BrCoLaNb2O7 [P4/mmm, no. 123], ε_biax = -1.5% in the (001) plane by PBEsol => density of states within about 0.4 eV of the Fermi level 0.359 states/eV per atom, spin polarisation near the Fermi level -66.75 %, largest spin moment on one atom 2.393 μB, energy relative to the unstrained cell 4.197 meV/atom, mean in-plane stress, positive in tension -3.015 GPa
Co2Cu4Al [C2/m] by PBEsol+DMFT => largest lasting moment of a d shell in the paramagnet 0.468 μB, largest instantaneous moment of a d shell 1.474 μB, mass enhancement of the quasiparticles 1.645
Ga2O7Si2 [C2/m, no. 12], [001] axis strained uniaxially by -3.6% by TASK => mean electron mass 0.45 electron masses
Cl5Cs2In [P4/mmm, no. 123], [100] axis strained uniaxially by -1% by HSE06+BSE => binding energy of the lowest direct exciton 1.333 eV, refractive index at 589 nm with excitons 1.794
Hf2InN [P6_3/mmc, no. 194] by HSE12 => calculated band gap 0.00 eV
Br4C phase II, pressure: 8 GPa by LDA (remark: doubtful) => hole mass (harmonic mean over directions) 0.921 m_e
CdNb5 [Cmmm, no. 65] by BEEF-vdW => volume 18.6 Å³ per atom
Pb2S3SeSn2 [Cmmm, no. 65], uniaxial strain ∥ [001]: +1%, transverse dimensions constant by r2SCAN => energy relative to the unstrained cell 0.723 meV/atom, uniaxial stress, positive in tension 0.905 GPa
Ti2Ta2Nb2C3 [C2/m], +1.5% uniaxial strain along [100] by PBEsol => volume 13.4 Å³ per atom
wolframite-type MnMoO4 [P2/c, no. 13] by r2SCAN => volume 11.3 Å³ per atom [measured: MnMoO4 (C2/m): volume = 14.23 Å³/atom (diffraction)]
CsK2AsO4 [I-42m] by HSE06 => volume 20.6 Å³ per atom
Br4Cs2Mn [I4/mmm, no. 139] by r²SCAN+rVV10 (remark: not the ground state) => net moment 0.71 μB per atom
Al2BIn2P5 [I-4m2, no. 119] by PBEsol => lowest optical phonon at the zone centre (negative if imaginary) 56.72 cm⁻¹
Co2MnPb [Fm-3m, no. 225], [001] axis strained uniaxially by -0.75% by PBEsol => density of states within about 0.2 eV of the Fermi level 0.400 states/eV per atom, mean Fermi velocity 4.968 10⁵ m/s, largest spin moment on one atom 3.184 μB, energy relative to the unstrained cell 0.258 meV/atom, uniaxial stress, positive in tension -0.830 GPa
Co4Nb5W [P4/mmm, no. 123], [001] axis strained uniaxially by -0.75% by r2SCAN => volume 14.6 Å³ per atom
C2Lu3 [P-3m1, no. 164] by r2SCAN => volume 19.0 Å³ per atom
La4SeS4 [C2/m] by PBEsol => volume 28.5 Å³ per atom
PbGeO3 [Pmmn] by LDA (remark: doubtful: it includes the strain energy of another functional's geometry) => energy of formation -1.47 eV per atom
Al2Hf2Ni3Pd [P3m1, no. 156] by PBEsol => volume 14.7 Å³ per atom
Cl2O2S [Fdd2, no. 43], pressure: 2 GPa by HLE17 (remark: doubtful) => hole mass (harmonic mean over directions) 6.426 m_e
B2Co3Ga2 [Cmmm, no. 65] by PBEsol => calculated band gap 0.00 eV
SrBiFeNbO6 [R3] by B1WC => net moment 0.40 μB per atom
CdGeP2 chalcopyrite, (110) biaxial strain, ε_∥ = +2.4%, ε_⊥ = 0 by HLE17 => onset of strong absorption (10 per μm) 1.901 eV, reflectance at 589 nm 39.42 %, refractive index at 589 nm 4.062, extinction coefficient at 589 nm 1.093, refractive index at 193 nm 1.539, extinction coefficient at 193 nm 2.213 [measured: unstrained CdGeP2 (chalcopyrite, I-42d): refractive index = 3.15 (at 10600 nm)]
NiCo2TiO6 [R3] by r²SCAN-L => largest spin moment on one atom 1.477 μB
FeRuTaTl [F-43m, no. 216] by HSE06 => longitudinal speed of sound in a polycrystal 5.064 km/s, transverse speed of sound in a polycrystal 2.780 km/s, elastic Debye temperature 371.4 K
Sc6MnAs2 [P-62m] by PET-OMat-S (machine-learned potential) => bulk modulus 71 GPa
monoclinic wolframite-type CuWO4 [P2/c] by HSE12 (remark: not the ground state) => net moment 0.17 μB per atom
OV [F-43m, no. 216] by r²SCAN+SOC (remark: not the ground state) => density of states within about 0.4 eV of the Fermi level 0.480 states/eV per atom, largest spin moment on one atom 2.097 μB, largest orbital moment on one atom, in size 0.019 μB, energy relative to the R-3m structure -122.3 meV/atom
CoCu5Ni [Cm, no. 8] by EAM (force field) => lowest optical phonon at the zone centre (negative if imaginary) 109.6 cm⁻¹
Ge2H6O2S [Cmcm, no. 63], [010] axis strained uniaxially by -1.5% by HSE06+D3 => calculated band gap 4.22 eV
chalcopyrite CuGaS2 [I-42d], -3.6% biaxial strain in the (110) plane, other dimensions held by HSE06 => calculated smallest direct gap 2.523 eV [measured: unstrained CuGaS2 (chalcopyrite, I-42d): band gap = 2.54 eV (single crystal, 10 K, A-exciton series limit, E parallel c, exciton reflectivity spectra)]
AsGa3In2P4 [Cm, no. 8] by GFN1-xTB (tight binding) => volume 23.8 Å³ per atom